First-principles data

According to PET-OMAD-S+D3(BJ) (machine-learned potential), rhombohedral Al2SeS (space group R3m, no. 160) ((0001)-plane biaxial strain: +2.4%) has an energy difference ΔE with respect to the unstrained lattice of 8.776 meV per atom and a half-trace of the in-plane stress tensor (compression negative) of 2.604 GPa. According to revPBE, hexagonal Cu2TeSe (space group P-6m2, no. 187) (-3% (0001) biaxial strain, out-of-plane dimension fixed) has a near-Fermi-level density of states (DOS, window half-width ≈ 0.2 eV) of 0.576 states/eV per atom, an energy difference ΔE with respect to the unstrained lattice of 20.04 meV per atom and a half-trace of the in-plane stress tensor (compression negative) of -5.808 GPa. At the PBE+D3(BJ) level, epsilon-gallium selenide shows an arithmetic mean of the Voigt and Reuss shear moduli of 19.47 GPa, an isotropic Young's modulus in the Voigt–Reuss–Hill (VRH) scheme of 48.27 GPa, an elastic stiffness coefficient c11 of 92.43 GPa, an elastic stiffness coefficient c12 of 25.01 GPa and an elastic stiffness coefficient c13 of 11.32 GPa. Measurements on it find a C11 of 105 GPa (ε, single crystal, Brillouin scattering), a C12 of 32.5 GPa (Brillouin scattering by Chiang et al.) and a C13 of 12.2 GPa (ε, single crystal, Brillouin scattering). At the DFT-LDA level, an isolated sheet of rhenium ditelluride (ReTe2) shows a near-Fermi-level density of states (DOS, window half-width ≈ 0.2 eV) of 0.793 states/eV per atom. At the mBJ level, rhombohedral Li2TaSbO6 (space group R3, no. 146) shows a mh* (harmonic average over directions) of 2.442 mₑ. At the GGA-PBEsol level, Ce3Hg (space group I4/mmm) shows a lattice parameter a of 4.590 Å, a unit-cell parameter c of 9.405 Å, a crystal density of 10.41 g/cm³ and a mean nearest-neighbour distance of 3.246 Å. According to GGA-PBEsol, tetragonal PtRuGeSi (space group P4mm, no. 99) has a near-Fermi-level density of states (DOS, window half-width ≈ 0.2 eV) of 0.598 states/eV per atom, a mean Fermi velocity ⟨vF⟩ of 3.113 10⁵ m/s, a spin polarisation near the Fermi level of 16.62 % and a highest spin moment of any atom of 0.386 Bohr magnetons. According to LAK, orthorhombic KYOS (space group Pmm2, no. 25) has a cell volume per atom of 27.1 Å3/atom. At the PBE+D3(BJ) level, tetragonal Fe2SeTe (space group P4/nmm, no. 129) (uniaxial strain ε = +2% along [110]) shows a near-Fermi-level density of states (DOS, window half-width ≈ 0.2 eV) of 0.733 states/eV per atom, a spin polarisation near the Fermi level of 20.33 %, a highest spin moment of any atom of 1.874 Bohr magnetons, an energy difference ΔE with respect to the unstrained lattice of 3.206 meV per atom and a longitudinal stress in uniaxial tension (+) or compression (−) of 2.613 GPa. At the r²SCAN level, In3AlP4 (space group P-43m) (+1.2% biaxial strain in the (001) plane) shows a cell volume per atom of 24.6 Å3/atom. At the RPBE level, rhombohedral Mg2SnSiO6 (space group R3, no. 146) shows an effective mass of electrons of 0.38 mₑ. According to MACE-MPA-0 (machine-learned potential), tetragonal NaCeO2 (sodium cerium oxide) (space group I41/amd, no. 141) has a softest optical mode frequency at q = 0 (negative if unstable) of 36.60 cm^-1. According to HSE, orthorhombic CdZnSeO (space group I212121, no. 24) (remark: doubtful: the step to a band edge, which was taken from another method's bands, may not hold here) has a calculated Eg^dir of 1.260 eV. At the PBE+D3(BJ) level, hexagonal bismuth tellurochloride (BiTeCl) (space group P63mc, no. 186) (remark: doubtful) shows a static dielectric constant κ of 23.9. According to MACE-MPA-0 (machine-learned potential), tetragonal Sr2ZrPbO6 (strontium zirconium lead oxide) (space group P4/mmm, no. 123) (remark: without LO-TO splitting) has a top zone-centre optical mode of 701 cm^-1. At the GGA-PBEsol level, trigonal MgCd2SnO4 (magnesium cadmium tin oxide) (space group P3m1, no. 156) shows a formation enthalpy of -1.34 eV atom⁻¹. According to PET-OMat-S (machine-learned potential), tetragonal intermetallic ScTaFe3Pt3 (space group P-4m2, no. 115) (+2% (001) biaxial strain, out-of-plane dimension fixed) has an energy difference ΔE with respect to the unstrained lattice of 12.53 meV per atom and a half-trace of the in-plane stress tensor (compression negative) of 6.669 GPa. At the PW91 level, trigonal lanthanum lutetium oxide (LaLuO3) (space group P3m1, no. 156) ((0001)-plane biaxial strain: +1.5%) shows a cell volume per atom of 15.1 Å3/atom. According to GGA-PBEsol, zinc-blende cadmium telluride has a bulk modulus B of 42 GPa. When it is measured, the bulk modulus is 42.4 GPa. According to r²SCAN+rVV10, Hf3ZrS8 (space group P-3m1) (on the lattice of Hf3TiS8) has an effective mass of electrons of 0.62 mₑ. At the GGA-PBEsol level, Mg4Zn4S5Se3 (space group R3m) shows an effective mass of electrons of 0.19 mₑ. According to GFN1-xTB (tight binding), Al2PAs (space group P-4m2) has a cell volume per atom of 21.4 Å3/atom. At the GGA-PBE level, B1 hafnium nitride shows a near-Fermi-level density of states (DOS, window half-width ≈ 0.2 eV) of 0.314 states/eV per atom and a mean Fermi velocity ⟨vF⟩ of 10.58 10⁵ m/s. According to vdW-DF, rhombohedral AlIn2GaO6 (aluminum indium gallium oxide) (space group R3, no. 146) has a formation enthalpy of -2.01 eV atom⁻¹. At the rVV10 level, InGa3Te4 (space group P3m1) (+4.5% biaxial strain in the (0001) plane) shows a calculated bandgap of 0.00 eV. According to GGA-PBEsol, L10 GaMn (space group P4/mmm) (remark: not the ground state) has a cell volume per atom of 12.8 Å3/atom. At the DFT-LDA level, rhombohedral Zr2CN (space group R-3m, no. 166) shows a near-Fermi-level density of states (DOS, window half-width ≈ 0.4 eV) of 0.259 states/eV per atom. At the mBJ level, orthorhombic B2NP (space group Pmm2, no. 25) (under 1 GPa pressure) shows a calculated bandgap of 1.81 eV. According to GFN1-xTB (tight binding), Mo4SSe7 (space group Pm) (+1.2% uniaxial strain along [100]) (remark: doubtful: it relaxed to a cell whose proportions differ from the given one's by over 8%) has an effective mass of electrons of 0.99 mₑ. According to GGA-PBEsol, tetragonal intermetallic PdFe (space group P4/mmm, no. 123) (at the lattice parameters of NiFe) has an elastic stiffness coefficient c12 of 186.9 GPa, an elastic stiffness coefficient c13 of 394.8 GPa, an elastic stiffness coefficient c33 of 633.8 GPa, an elastic stiffness coefficient c44 of 243.5 GPa, a highest spin moment of any atom of 2.546 Bohr magnetons and an isotropic Poisson ratio (VRH) of 0.335. Experimentally, unstrained PdFe (alloy, Fm-3m) has an ordered moment of 2.85 μB (for Fe). According to r²SCAN, trigonal GeSi5 (space group P3m1, no. 156) has a calculated Eg^dir of 1.766 eV. According to SevenNet-l3i5 (machine-learned potential), cubic Al3InP4 (aluminum indium phosphide) (space group P-43m, no. 215) ((001)-plane biaxial strain: +1%) (remark: without LO-TO splitting) has a top zone-centre optical mode of 388 cm^-1.